{"formula": "K₂SrSnS₄", "sg": "I4̄2m", "case": "-4.5% biaxial strain in (001), no Poisson relaxation", "xc": "DD-PBE0", "calculated smallest direct gap [eV]": 4.038}
{"formula": "In₂GaAlP₄", "sg": "I4̄", "xc": "MS-B86bl", "calculated smallest direct gap [eV]": 1.765}
{"formula": "Pb₄Se₂STe", "sg": "Cmmm", "xc": "r2SCAN meta-GGA", "calculated smallest direct gap [eV]": 0.592}
{"formula": "Pb₂Zn₂Se₃Te", "sg": "R3m", "xc": "M06-SX", "calculated smallest direct gap [eV]": 1.744}
{"formula": "B₆Si", "sg": "R3̄m", "xc": "HISS", "remark": "doubtful", "calculated smallest direct gap [eV]": 0.429, "observed": "B6Si (Pnnm): band gap = 0.5 eV (approximate)"}
{"formula": "ZnGa₂STe₂Se", "sg": "P1", "case": "biaxially strained by -1.6% in the (100) plane", "xc": "DFT (PBEsol)", "calculated smallest direct gap [eV]": 0.994}
{"formula": "YHBr₂", "sg": "P6₃/mmc", "case": "+2.4% biaxial strain in (0001), no Poisson relaxation", "xc": "rSCAN", "calculated smallest direct gap [eV]": 3.948}
{"formula": "scheelite-type LuVO₄", "sg": "I4₁/a", "case": "biaxially strained by +1.2% in the (110) plane", "xc": "TPSSh", "calculated smallest direct gap [eV]": 3.512, "observed": "LuVO4 (I41/amd): optical gap = 3.76 eV (at an unstated temperature, by optical absorption, on a single crystal)"}
{"formula": "HgCdC₄N₄S₄", "sg": "I4̄", "case": "uniaxial strain ∥ [100]: +1.5%", "xc": "DFT (PBEsol)", "calculated smallest direct gap [eV]": 2.851, "observed": "unstrained HgCdC4N4S4 (I-4): band gap = 3.27 eV"}
{"formula": "Ba₂ScSbO₆", "sg": "Fm3̄m", "xc": "optB88-vdW", "calculated smallest direct gap [eV]": 2.787, "observed": "band gap = 4.2 eV (powder, diffuse reflectance)"}
{"formula": "AlScN2", "sg": "C2/m", "xc": "RS-DDH", "calculated smallest direct gap [eV]": 2.319}
{"formula": "K₅AuO₂Se", "sg": "P4/mmm", "case": "using the K₅AuO₂Te cell parameters", "xc": "HSE06 hybrid DFT", "calculated smallest direct gap [eV]": 2.719}
{"formula": "SbP₃O₄F₄", "sg": "P1", "xc": "RS-DDH", "calculated smallest direct gap [eV]": 6.162}
{"formula": "SiSSe", "sg": "Cc", "case": "on the lattice of GeSSe", "xc": "MS1", "calculated smallest direct gap [eV]": 3.453}
{"formula": "SrMoO4", "sg": "R-3m", "xc": "HSE06 hybrid DFT", "calculated smallest direct gap [eV]": 2.468}
{"formula": "AgIn₃As₂S₂", "sg": "P4̄m2", "case": "at p = 3 GPa", "xc": "MN15", "calculated smallest direct gap [eV]": 2.149}
{"formula": "RbIO₃", "sg": "Pmn2₁", "xc": "evGW0@r2SCAN", "calculated smallest direct gap [eV]": 4.123, "median energy of optical transitions [eV]": 8.927, "observed": "RbIO3 (R3m): band gap = 4.0 eV (powder)"}
{"formula": "In₃Al₃Sb₂As₄", "sg": "P3m1", "case": "at p = 2 GPa", "xc": "revM11", "calculated smallest direct gap [eV]": 5.121}
{"formula": "Ba₂AlTaO₆", "sg": "Fm3̄m", "case": "at p = 4 GPa", "xc": "DSH", "calculated smallest direct gap [eV]": 6.425}
{"formula": "Ba₃V₂O₈", "sg": "R3̄m", "xc": "HSE06 hybrid DFT", "calculated smallest direct gap [eV]": 5.561, "observed": "band gap = 3.57 eV (powder, UV-vis diffuse reflectance)"}
{"formula": "AcHgO₆I", "sg": "P312", "case": "biaxially strained by +3% in the (101̄0) plane", "xc": "MN15-L", "calculated smallest direct gap [eV]": 2.044}
{"formula": "chalcopyrite ZnGeP₂", "case": "biaxially strained by -0.5% in the (110) plane", "xc": "DFT (PBEsol)", "calculated smallest direct gap [eV]": 1.183, "observed": "unstrained ZnGeP2 (chalcopyrite, I-42d): smallest direct gap = 2.37 eV (298 K)"}
{"formula": "Al₂TeSe₄", "sg": "I4/m", "case": "uniaxial strain ∥ [110]: -1%", "xc": "HSE06 hybrid DFT", "calculated smallest direct gap [eV]": 2.631}
{"formula": "Ga₄AlSb₅", "sg": "Imm2", "case": "strained +2.25% in shear between [001] and [010]", "xc": "DFT (PBEsol)", "calculated smallest direct gap [eV]": 0.169, "observed": "Al0.2Ga0.8Sb (alloy, F-43m): band gap = 0.94 eV (300 K, cast ingot, p-type 8.6e17 to 2.8e18 cm-3, optical)"}
{"formula": "In₂Ga₃N₅", "sg": "I4̄m2", "xc": "r2SCAN+D3(BJ)", "calculated smallest direct gap [eV]": 0.866, "observed": "In2Ga3N5 (alloy, P63mc): band gap = 2.05 eV (film, optical transmission)"}
{"formula": "BeH2", "sg": "I-42d", "xc": "RS-DDH", "calculated smallest direct gap [eV]": 8.217}
{"formula": "AuCNS", "sg": "R3m", "xc": "HSE06 hybrid DFT", "calculated smallest direct gap [eV]": 2.421}
{"formula": "CdZn₃S₄", "sg": "P4̄3m", "xc": "HSE06 hybrid DFT", "calculated smallest direct gap [eV]": 2.958, "observed": "Cd0.25Zn0.75S (alloy, P63mc): band gap = 3.2 eV (film, optical absorption)"}
{"formula": "CdZn₇O₈", "sg": "P3m1", "xc": "r2SCAN0", "calculated smallest direct gap [eV]": 2.614}
{"formula": "Ca₃PbS₄", "sg": "P4/mmm", "case": "at p = 4 GPa", "xc": "r2SCAN meta-GGA", "calculated smallest direct gap [eV]": 1.321}
{"formula": "HgZn₃SeTe₃", "sg": "R3m", "case": "at p = 2 GPa", "xc": "r2SCANh", "calculated smallest direct gap [eV]": 0.841}
{"formula": "Al₄NP₂As", "sg": "P4̄m2", "xc": "evGW@r2SCAN", "calculated smallest direct gap [eV]": 2.062}